Computed values

With MACE-MPA-0 (machine-learned potential), we obtain for In-site Hf (Hf<sub>In</sub>) in InGaO<sub>3</sub> in R3c (1 of 8 replaced) a substitutional energy of -5.06 eV. Calculations on W2SeTe3 in Pm with r2SCAN yield a D(E) averaged from about 0.4 eV below to about 0.4 eV above E<sub>F</sub> of 0.223 states/eV per atom. With MACE-MPA-0 (machine-learned potential), we obtain for Mg2Zn2TeSe3 in R3m a Voigt–Reuss–Hill shear modulus of 18.34 GPa, an E<sub>VRH</sub> of 48.43 GPa, an elastic stiffness c11 of 72.18 GPa, an elastic stiffness c12 of 31.45 GPa, an elastic stiffness c13 of 27.27 GPa and an elastic stiffness c33 of 88.90 GPa. Calculations on a film, in (110) orientation, of NbC (niobium carbide) (around 13 angstroms thick, outermost niobium swapped out for tungsten) with PBEsol yield an average nearest-neighbor distance ⟨d<sub>NN</sub>⟩ of 2.153 Å, an out-of-plane distance between the outermost atoms of 11.02 Å and a distance from a substituent to the closest unsubstituted atom of the slab of 2.028 Å. Calculations on the (100) surface of ThGaSi in I-4m2 (6.2 Å film) with PBEsol yield a surface energy of 1.38 J m⁻². With rev-vdW-DF2, we obtain for MoO3-II in P21/m a computed band gap E<sub>g</sub> of 1.76 eV. Experiment gives MoO3 (Pnma) a band gap of 2.9 eV (direct). With HSE06@PBE, we obtain for a film, in (001) orientation, of MgSiO<sub>3</sub> (magnesium metasilicate) (~7 Å thick) an electron affinity (EA) of 2.99 eV. With PBEsol, we obtain for a neutral Zn vacancy (site 2 of 2) in CdZnS2 in P3m1 (32-atom cell) (remark: doubtful: the moment doesn't fit the electron count, so bands are partly filled on this k-mesh) a computed largest gap near E<sub>F</sub> of 1.330 eV and a computed E<sub>LUMO</sub> − E<sub>HOMO</sub> of 0.000 eV. With PBE+D3(BJ), we obtain for a two-dimensional (2D) nanosheet of Sn<sub>4</sub>SeS<sub>7</sub> in P3m1 (1 monolayer) a cleaving energy of 0.33 J m⁻². With SevenNet-l3i5+D3(BJ) (machine-learned potential), we obtain for AlInO<sub>3</sub> in R3c a V/N of 10.3 Å³/atom. Calculations on a film, in (001) orientation, of Zr<sub>2</sub>Ag (around 12 angstroms thick, outermost zirconium swapped out for titanium) with WC yield a net magnetic moment μ of 0.63 μB/atom. Calculations on a neutral F interstitial (F<sub>i</sub>) in HfZr<sub>3</sub>S<sub>8</sub> in P1 (24 atoms per supercell, pure elements as reference) with PBE (remark: doubtful: it includes the strain energy of another functional's geometry) yield an E<sub>form</sub> of -1.60 eV. Calculations on a two-dimensional (2D) nanosheet of InGaSe<sub>2</sub> in P-3m1 (1 monolayer) with PBEsol+D3(BJ) yield a computed band gap E<sub>g</sub> of 1.56 eV. Calculations on a (11-20)-oriented surface of Hg<sub>2</sub>SeTe in P3m1 (4.4 Å thick) with r2SCAN (remark: doubtful: it includes the strain energy of another functional's geometry) yield a surface energy of 0.09 J m⁻². Calculations on Se-site Cl (Cl<sub>Se</sub>) (6-fold site) in Sb<sub>4</sub>Se<sub>3</sub>Te<sub>3</sub> in C2/m (8.33% Cl substitution) with r2SCAN yield a computed largest gap near E<sub>F</sub> of 0.212 eV and a computed E<sub>LUMO</sub> − E<sub>HOMO</sub> of 0.000 eV. Experimentally, undoped Sb2Se1.5Te1.5 (alloy) has an optical gap of 0.09 eV (optical properties). With PBEsol+D3(BJ), we obtain for the (110) surface of AgAlTe2 in I-42d (13.2 Å film) a computed smallest direct gap of 1.591 eV. Measurements on bulk AgAlTe2 (I-42d) find a band gap of 2.27 eV (300 K, room-temperature measurement quoted from Tell et al.). Calculations on a (11-20)-oriented surface of alpha-germanium telluride (4.2 Å thick) with PBE yield an ionisation energy of 4.60 eV. Calculations on the (100) surface of Au3In in Pmmn (4.7 Å film) with PBEsol yield a surface energy of 0.82 J m⁻². With r2SCAN, we obtain for hexagonal tantalum disilicide a D(E) averaged from about 0.4 eV below to about 0.4 eV above E<sub>F</sub> of 0.282 states/eV per atom. With SevenNet-l3i5+D3(BJ) (machine-learned potential), we obtain for Te-site Sb (Sb<sub>Te</sub>) (site 2 of 3) in Mo<sub>4</sub>Se<sub>5</sub>Te<sub>3</sub> in P3m1 (1 of 9 replaced) a substitutional energy of 0.49 eV. Calculations on a (010)-oriented surface of AlBN<sub>2</sub> in Pmc2<sub>1</sub> (10.1 Å thick) with PBEsol yield an electron affinity (EA) of 3.12 eV. Calculations on HfTiSi4 in F222 with PW91 (remark: doubtful: it includes the strain energy of another functional's geometry) yield a mixing enthalpy with respect to Fddd TiSi<sub>2</sub> and Fddd HfSi<sub>2</sub> of 24.37 meV per atom. With PBEsol, we obtain for a neutral native C interstitial (C<sub>i</sub>) in rock-salt titanium carbide (calculated in a cell of 32 atoms) a D(E) averaged from about 0.4 eV below to about 0.4 eV above E<sub>F</sub> of 0.185 states/eV per atom. Calculations on N substituting for O in cubic BaZrO3 in Pm-3m (16.7% N) with PBEsol yield a total magnetization of the cell of 1 Bohr magnetons.